First-principles data

Q: What does DFT (PBEsol) give for LiGa in Fd-3m (remark: doubtful)?
A: The density of states N(E) averaged over approximately EF ± 0.4 eV is 0.134 states/eV per atom.

Task: estimate the GFN1-xTB (tight binding) result for Si2GeC in No. 115.
Answer: density of states N(E) averaged over approximately EF ± 0.4 eV 0.112 states/eV per atom

Task: estimate the DFT (PBEsol) result for Nb6InSn in No. 200.
Answer: density of states N(E) averaged over approximately EF ± 0.4 eV 1.248 states/eV per atom and highest zone-center phonon frequency of the computed cell 203.5 cm⁻¹

Task: estimate the DFT-LDA result for Pd.
Answer: density of states N(E) averaged over approximately EF ± 0.4 eV 1.715 states/eV per atom

Task: estimate the DFT-LDA result for YCd in No. 221.
Answer: density of states N(E) averaged over approximately EF ± 0.4 eV 0.970 states/eV per atom

Task: estimate the r2SCAN meta-GGA result for Mo in Im-3m.
Answer: density of states N(E) averaged over approximately EF ± 0.4 eV 0.596 states/eV per atom, intraband plasma frequency ωp (isotropic average) 8.672 eV and ρ0λ averaged over transport directions 6.241 10⁻¹⁶ Ω m²
When it is measured, the plasma energy is 7.5 eV. When Mo (Im-3m) is measured, the product of resistivity and mean free path is 6.2 10⁻¹⁶ Ω m² (film, 295 K, by Fuchs' model, Fuchs-Sondheimer fit of resistivity against thickness).

Q: What does DFT-LDA give for ordered YSe0.75S0.25 in No. 221?
A: The density of states N(E) averaged over approximately EF ± 0.4 eV is 0.439 states/eV per atom, the Hill shear modulus is 39.75 GPa, the Young's modulus (Voigt–Reuss–Hill average) is 105.0 GPa, the highest zone-center phonon frequency of the computed cell is 252.8 cm⁻¹, the energy relative to the composition-weighted average of YS and YSe in their Fm-3m forms is 18.06 meV per atom and the VRH Poisson's ratio is 0.321.

Q: What does LAK give for L10 CuPd (remark: doubtful)?
A: The density of states N(E) averaged over approximately EF ± 0.4 eV is 0.520 states/eV per atom.

Q: What does DFT (PBE) give for Al3In in I4/mmm?
A: The density of states N(E) averaged over approximately EF ± 0.4 eV is 0.426 states/eV per atom.

Task: estimate the DFT-LDA result for MgScB4 in Pmmm.
Answer: density of states N(E) averaged over approximately EF ± 0.4 eV 0.203 states/eV per atom and energy relative to the composition-weighted average of MgB2 and ScB2 in their P6/mmm forms -5.484 meV per atom

Task: estimate the DFT (PBE) result for Rh in Fm-3m.
Answer: density of states N(E) averaged over approximately EF ± 0.4 eV 1.449 states/eV per atom

Task: estimate the DFT-LDA result for Sc6InSnC2 in Fm-3m.
Answer: density of states N(E) averaged over approximately EF ± 0.4 eV 0.345 states/eV per atom and energy relative to the composition-weighted average of Sc3InC and Sc3SnC in their Pm-3m forms -12.37 meV per atom

Task: estimate the DFT-LDA result for NbMo in Pm-3m (1 + 1 superlattice).
Answer: density of states N(E) averaged over approximately EF ± 0.4 eV 0.645 states/eV per atom, intraband plasma frequency ωp (isotropic average) 8.594 eV and ρ0λ averaged over transport directions 6.106 10⁻¹⁶ Ω m²

Task: estimate the DFT (PBE) result for pyrite-type OsSe2 (remark: doubtful).
Answer: density of states N(E) averaged over approximately EF ± 0.4 eV 0.086 states/eV per atom

Task: estimate the DFT-LDA result for W.
Answer: density of states N(E) averaged over approximately EF ± 0.4 eV 0.475 states/eV per atom, intraband plasma frequency ωp (isotropic average) 8.142 eV and ρ0λ averaged over transport directions 7.439 10⁻¹⁶ Ω m²
In the lab, it shows a plasma energy of 7 eV (infrared surface-wave interferometry). In the lab, W (Im-3m) shows a product of resistivity and mean free path of 10.1 10⁻¹⁶ Ω m² (film, by Fuchs' model, Fuchs-Sondheimer fit of resistivity against thickness).

Q: What does r²SCAN+D4 give for K3Ba in No. 225?
A: The density of states N(E) averaged over approximately EF ± 0.4 eV is 1.123 states/eV per atom.